* scandium bismuth aluminum oxide Sc2BiAlO6 (P-6m2, no. 187): SevenNet-l3i5+D3(BJ) (machine-learned potential) (remark: without LO-TO splitting) ω_max(Γ) 839 cm^-1
* lead silicide Pb11Si (P1, no. 1): PET-OMat-S (machine-learned potential) (remark: without LO-TO splitting) ω_max(Γ) 110 cm^-1
* LiScCoH5 (P4/nmm), +3% biaxial strain in the (001) plane: PBE (remark: without LO-TO splitting) ω_max(Γ) 1782 cm^-1
* ZnSiN2 (P3m1, no. 156), (0001)-plane biaxial strain: +0.75%: PBEsol (remark: without LO-TO splitting) ω_max(Γ) 994 cm^-1
* SnSSe, sheet: PBE (remark: without LO-TO splitting) ω_max(Γ) 313 cm^-1
* Ta2WCN2 (Pm, no. 6): MACE-MPA-0 (machine-learned potential) (remark: doubtful: it relaxed to a cell whose proportions differ from the given one's by over 8%; without LO-TO splitting) ω_max(Γ) 517 cm^-1
* SrGe2O5 (P-1): SevenNet-0 (machine-learned potential) (remark: without LO-TO splitting) ω_max(Γ) 785 cm^-1
* Ca3Ce3Sn2 intermetallic (Pmmm, no. 47): PET-OMat-S (machine-learned potential) (remark: without LO-TO splitting) ω_max(Γ) 202 cm^-1
* copper zinc oxide CuZnO2 (P3m1, no. 156): SevenNet-l3i5 (machine-learned potential) (remark: without LO-TO splitting) ω_max(Γ) 475 cm^-1
* wurtzite AlP (P63mc): PBEsol (remark: without LO-TO splitting) ω_max(Γ) 433 cm^-1
* chromium niobium sulfide CrNbS4 (P-6m2, no. 187): rVV10 (remark: doubtful; without LO-TO splitting) ω_max(Γ) 438 cm^-1
* CdSnSeTe (P3m1, no. 156): PET-OMat-S (machine-learned potential) (remark: without LO-TO splitting) ω_max(Γ) 142 cm^-1
* ordered Mo0.5W0.5S2 (P-6m2, no. 187), (0001)-plane biaxial strain: +1%: GFN1-xTB (tight binding) (remark: doubtful: it relaxed to a cell whose proportions differ from the given one's by over 8%; without LO-TO splitting) ω_max(Γ) 438 cm^-1
* In2Al2PBi3 (Pmm2, no. 25): PBEsol (remark: without LO-TO splitting) ω_max(Γ) 375 cm^-1
* NaMgAs (P4/nmm): SevenNet-0+D3(BJ) (machine-learned potential) (remark: without LO-TO splitting) ω_max(Γ) 287 cm^-1
* yttrium scandium gallium nitride YScGaN3 (P3m1, no. 156): r2SCAN+D3(BJ) (remark: without LO-TO splitting) ω_max(Γ) 639 cm^-1
* zirconium vanadium silicide ZrVSi4 (P2, no. 3): MACE-MPA-0 (machine-learned potential) (remark: without LO-TO splitting) ω_max(Γ) 397 cm^-1
* Ga3Al2N2As3 (R3m, no. 160): MACE-MPA-0 (machine-learned potential) (remark: without LO-TO splitting) ω_max(Γ) 650 cm^-1
* CdZnBr2I2 (Pmm2, no. 25): PET-OMAD-S+D3(BJ) (machine-learned potential) (remark: without LO-TO splitting) ω_max(Γ) 219 cm^-1
* Na2H6SeSO10 (P1, no. 1): PBEsol (remark: without LO-TO splitting) ω_max(Γ) 3406 cm^-1
* tin selenide SnSe, 2D sheet: PBE (remark: without LO-TO splitting) ω_max(Γ) 223 cm^-1
* SiGe5 (I-4m2, no. 119), pressure: 3 GPa: GFN1-xTB (tight binding) (remark: without LO-TO splitting) ω_max(Γ) 340 cm^-1
* TlInS2-III (P63/mmc, no. 194): WC (remark: without LO-TO splitting) ω_max(Γ) 283 cm^-1
* InScAl4N6 (Cm): MACE-MPA-0 (machine-learned potential) (remark: without LO-TO splitting) ω_max(Γ) 742 cm^-1
* gallium sulfide GaS (P63mc, no. 186), sheared by +2.25% between the [1-100] and [11-20] axes: PBE+D3(BJ) (remark: without LO-TO splitting) ω_max(Γ) 358 cm^-1; vs experiment: unstrained GaS (β, P63/mmc): highest zone-centre phonon 360.6 cm⁻¹ (single crystal, 298 K, A1g, highest Raman-active mode, Raman scattering)
* gadolinium aluminum oxide GdAlO3 (P3m1, no. 156): PBE+D3(BJ) (remark: without LO-TO splitting) ω_max(Γ) 732 cm^-1
* ruthenium cobalt nickel silicide RuCo2NiSi8 (R3m, no. 160): SevenNet-0 (machine-learned potential) (remark: without LO-TO splitting) ω_max(Γ) 368 cm^-1
* BN (F-43m, no. 216): PBEsol (remark: without LO-TO splitting) ω_max(Γ) 1051 cm^-1; vs experiment: highest zone-centre phonon 1056 cm⁻¹ (zinc blende (cubic), Raman scattering)
* strontium lead hafnium selenide SrPbHf2Se6 (Amm2, no. 38): MACE-MPA-0 (machine-learned potential) (remark: without LO-TO splitting) ω_max(Γ) 218 cm^-1
* rock-salt PbTe (Fm-3m, no. 225), (001)-plane biaxial strain: -1%: PBEsol (remark: without LO-TO splitting) ω_max(Γ) 56 cm^-1; vs experiment: unstrained PbTe (rocksalt, Fm-3m): highest zone-centre phonon 31.46 cm⁻¹ (296 K, inelastic neutron scattering)
* In4GaAlN6 (P3m1): PET-OMat-S (machine-learned potential) (remark: without LO-TO splitting) ω_max(Γ) 727 cm^-1
* TaOs2Al intermetallic (Fm-3m, no. 225): PBE (remark: without LO-TO splitting) ω_max(Γ) 300 cm^-1